Simulation summary

Compound & Space group & Case & expt. & Functional & Result \\
\hline
Al$_2$Ni & I4$_1$/amd, #141 & - & - & r2SCAN & V/N 14 Å³ per atom \\
Mo$_3$Ta & Immm, #71 & - & - & r2SCAN & density of states within about 0.2 eV of the Fermi energy 0.437 states/eV per atom; average Fermi velocity 7.712 10⁵ m/s \\
ClCs$_2$N$_3$ & P4/mbm, #127 & - & - & r2SCAN & effective mass of electrons 0.74 m₀ \\
NbRu$_4$Ta$_3$ & I4/mmm, #139 & - & - & rev-vdW-DF2 & density of states within about 0.2 eV of the Fermi energy 0.826 states/eV per atom \\
Al$_6$Si$_5$ & R-3c, #167 & -1% uniaxial strain along [0001] & - & TPSS & hole effective mass m$_h$* harmonically averaged over directions 0.378 m₀; ΔE vs. the undeformed cell 0.934 meV atom⁻¹; applied uniaxial stress (σ > 0 for tension) -1.542 GPa \\
Al$_3$MoRu$_4$ & Cmmm, #65 & - & - & r2SCAN & density of states within about 0.4 eV of the Fermi energy 0.331 states/eV per atom \\
Ga$_2$LiPSe$_2$ & I-4m2, #119 & - & - & HSE06 & absorption edge at α = 10 μm⁻¹ 3.496 eV; R(589 nm) 21.15 %; refractive index n (λ = 589 nm) 2.703; k (589 nm) 0.000; refractive index n (λ = 193 nm) 2.433; k (193 nm) 1.913 \\
SeSn & F-43m, #216 & - & SeSn (Fm-3m): volume = 27.27 Å³/atom (diffraction) & LDA & V/N 36 Å³ per atom \\